PBEsol run on Cd3PdGa3Sn2 (P-62m) finished: average volume per atom = 20.8 Å3/atom
r2SCAN run on Sn2ZnS2Se (Cmc2_1) finished: average electron effective mass = 0.76 m₀
r2SCAN run on CaMnCl5 (C2/c) finished: magnetization M = 0.57 Bohr magnetons per atom
HSE06 run on PdNiInSb (P4mm) finished: theoretical electronic band gap = 0.00 eV
r2SCANh run on SrTi3O7 (P2_1/m) finished: theoretical smallest direct gap = 4.065 eV
MACE-MPA-0 (machine-learned potential) run on LuFeGe2 (Cmcm) finished: average volume per atom = 18.0 Å3/atom
r2SCAN run on B2 FeAl, +1.5% [001]/[110] shear strain finished: near-Fermi-level density of states (DOS, window half-width ≈ 0.2 eV) = 1.035 states/eV per atom, ⟨vF⟩ = 3.055 10⁵ m/s, spin polarization near the Fermi level = -82.46 %, largest single-site spin moment (m_max) = 0.894 μB, elastic strain energy = 0.939 meV atom⁻¹, shearing stress (τ) = 1.421 GPa [experiment: unstrained FeAl (Pm-3m): ordered moment = 0 μB (for Fe)]
r2SCAN+D4 run on Cd3Bi2S2Cl8 (C2/m) finished: average volume per atom = 26.1 Å3/atom
PBEsol run on Zr3Ni4Ge2Si2 (Immm), +1% biaxial strain in the (010) plane finished: average volume per atom = 14.5 Å3/atom
PBEsol run on CsRb2Ag3As2 (R-3m), -3% biaxial strain in the (0001) plane finished: harmonic average of the effective mass of holes over crystal directions = 0.409 m₀, elastic strain energy = 7.345 meV atom⁻¹, average in-plane stress (σxx + σyy)/2 (tensile > 0) = -1.356 GPa
HSE06+D3(BJ) run on Bi6S2Te7 (C2/m) finished: theoretical electronic band gap = 0.80 eV
HSE06+D3 run on CaAu2GeS2Se2 (C2), +2.4% equibiaxial strain in (100), other strain components zero finished: theoretical electronic band gap = 1.96 eV
PBEsol+DMFT run on Ti6CuP2 (P-62m) finished: maximum long-time d-shell magnetic moment in the paramagnetic phase = 0.175 μB, largest unscreened (instantaneous) d-shell local moment = 1.652 μB, quasiparticle mass enhancement factor m*/mb = 1.214
LDA run on MnF3 (Pm-3m), ISPIN = 1 finished: near-Fermi-level density of states (DOS, window half-width ≈ 0.4 eV) = 1.456 states/eV per atom
PBEsol run on Ca2LuAgTe4 (P2/m) (remark: without LO-TO splitting) finished: top zone-centre optical mode = 209 1/cm
TASK run on MgTe (P4_2/mnm) finished: theoretical electronic band gap = 4.68 eV [experiment: MgTe (F-43m): band gap = 3.5 eV (quoted in the Experimental column of Table 1)]